Calculated properties

The (100) surface of monoclinic InGaO3 [C2/m] (12.7 Å film) was studied in DFT-PBE, where its calculated electronic band gap equals 1.88 eV. Experimentally, bulk InGaO3 (β-Ga2O3 type, C2/m) has a band gap of 3.3 eV (approximate).

Within DFT (LDA), Co2PdNi3 [P3m1, No. 156] (under -3% of biaxial strain in the (0001) plane) is found to have a DOS within ~0.4 eV of E_F of 1.226 states/eV per atom, a spin polarization ratio near the Fermi energy of -58.20 % and a highest spin magnetic moment among all atomic sites of 1.686 μB.

monoclinic ZrO2(0 1 0) surface [P2_1/c, No. 14] (5.2 Å film) was studied in DFT-PBE, where its ionization energy equals 3.83 eV.

Within PBE+D3(BJ), an atomically thin sheet of VSSe [P3m1, No. 156] (3 layers) (remark: doubtful) is found to have a WF of 4.91 eV.

Within DFT-PBE, D019 Mg3Sn(0001) surface (12.8 Å film) is found to have a WF of 3.58 eV.

Within HSE03, Sb substituting for Se (site 5 of 7) in Mo4SSe7 [Pm] (1 in 14) (remark: doubtful) is found to have a total spin magnetic moment of the cell of 0.496 μB and a highest spin magnetic moment among all atomic sites of 0.101 μB.

Within DFT-PBE, C substituting for N (next to 6 Nb) in Nb3TiN4 [P-6m2] (6.25% C) is found to have a unit-cell parameter a of 2.955 angstrom, a cell parameter along the c axis of 11.32 angstrom, a ⟨d_NN⟩ (dopant site, 6-fold coordination) of 2.229 angstrom and a change in cell volume per atom of 0.323 %.

Within DFT-PBEsol, SnGe2O6 [C2, No. 5] is found to have an average distance from Ge to its 4 nearest neighbors of 1.759 angstrom.

Al2BAs3(11-20) surface [P3m1, No. 156] (5.7 Å film) was studied in PET-MAD-S 1.6 (machine-learned potential), where its E_surf equals 0.66 J m⁻².

Within DFT-PBE, GaAl6P5As2 [R3m, No. 160] is found to have a calculated largest energy gap near the Fermi level of 1.295 eV and a calculated electronic gap between occupied and empty levels of 1.295 eV.

K4HgP2 [R-3m, No. 166] was studied in PET-MAD-S 1.6 (machine-learned potential), where its frequency of the highest optical mode at Γ in the computed cell equals 324.6 cm⁻¹.

Within DFT-PBEsol, the (11-20) surface of wurtzite CdS [P63mc] (8.3 Å film) is found to have an electron affinity of 4.26 eV. In the lab, CdS (P63mc) shows an electron affinity of 4.5 eV (n-type).

Within DFT (LDA), alpha-BiB3O6 is found to have a calculated largest energy gap near the Fermi level of 3.674 eV and a calculated electronic gap between occupied and empty levels of 3.674 eV. Experimentally, it has a band gap of 4.55 eV (single crystal).

Within TPSS, Y4Hf3SnO14 [R-3m, No. 166] is found to have a hole effective mass m_h* harmonically averaged over directions of 1.105 m_0.

Within DFT (LDA), aluminum replacing germanium (Al_{Ge}) in MgAgAs-type TiPtGe (1 in 8) (remark: doubtful) is found to have a total spin magnetic moment of the cell of 0.000 μB and a highest spin magnetic moment among all atomic sites of 0.000 μB.

The (100) surface of Sc4YN5 [C2/m] (18.8 Å film) was studied in DFT-PBE, where its E_surf equals 2.78 J m⁻².

Within DFT (r2SCAN), tin replacing germanium (Sn_{Ge}) in GeSb2Te4 [R-3m, No. 166] (1 in 4) is found to have a DOS within ~0.4 eV of E_F of 0.452 states/eV per atom.

Within DFT-PBEsol, niobium replacing titanium (Nb_{Ti}) in TiO2 [I4/m, No. 87] (1 in 12) is found to have a unit-cell parameter a of 8.661 angstrom, a cell parameter along the c axis of 3.798 angstrom, a ⟨d_NN⟩ (dopant site, 4-fold coordination) of 1.901 angstrom and a change in cell volume per atom of 0.906 %.

Ga substituting for In (site 2 of 2) in Mg5In2 [C2/m] (12.5% Ga) was studied in DFT-PBE, where its DOS within ~0.4 eV of E_F equals 0.368 states/eV per atom.

Within DFT (r2SCAN), Ca2ZrTiO6 [Fm-3m, No. 225] is found to have a volumetric mass density of 4.137 g/cm3, an average nearest-neighbor distance ⟨d_NN⟩ of 2.122 angstrom, a unit-cell parameter a of 7.969 angstrom and an average distance from Ca to its 12 nearest neighbors of 2.818 angstrom.

Within DFT-PBEsol, a neutral Mg vacancy (next to 8 Cu and 4 Mg) in Mg3Cu5 [C222] (32-atom cell) is found to have a DOS within ~0.4 eV of E_F of 0.316 states/eV per atom.

ordered Ge0.5Si2.5N4 [I-4, No. 82] was studied in GFN1-xTB (tight binding), where its calculated largest energy gap near the Fermi level equals 3.728 eV and its calculated electronic gap between occupied and empty levels equals 3.728 eV.

ordered Sn0.25Si0.75(11-20) surface [R3m, No. 160] (8.1 Å film, hydrogen-capped) was studied in DFT (r2SCAN), where its ionization energy equals 4.81 eV.

Within HSE03, rock-salt AgCl(0 0 1) surface [Fm-3m, No. 225] (5.4 Å film) is found to have an electron affinity of 3.91 eV. In experiments on AgCl (Fm-3m), the electron affinity is 3 eV.

Within PBE+D3(BJ), an atomically thin sheet of CuSbPCl [P3m1, No. 156] (3 layers) (remark: doubtful) is found to have a WF of 6.34 eV.

SnPtS2Se2 [C2/m, No. 12] was studied in PBE+D3(BJ), where its calculated electronic band gap equals 0.00 eV.

InAlS3 [R-3, No. 148] was studied in DFT-PBE, where its atomic volume equals 20.1 A^3/atom.

Within DFT (r2SCAN), the (10-10) surface of KSnAs [P63mc] (3.6 Å film) is found to have a calculated min. direct gap of 0.979 eV.

Within HSE06@PBE, an atomically thin sheet of BiSbTe3 [P2/m, No. 10] (2 layers) is found to have an electron affinity of 4.15 eV.

A neutral vacant lead site (Va_{Pb}) in B1 PbSe (32-atom cell) was studied in DFT (r2SCAN) (remark: doubtful), where its total spin magnetic moment of the cell equals 0.314 μB and its highest spin magnetic moment among all atomic sites equals 0.015 μB.

BaSrZrTiO6(1 0 0) surface [I-4, No. 82] (8.6 Å film) was studied in DFT-PBEsol, where its E_surf equals 1.13 J m⁻².

Within DFT (r2SCAN), the (11-20) surface of PdNiSi4 [R-3m] (5.9 Å film) (remark: doubtful: it includes the strain energy of another functional's geometry) is found to have an E_surf of 1.15 J m⁻².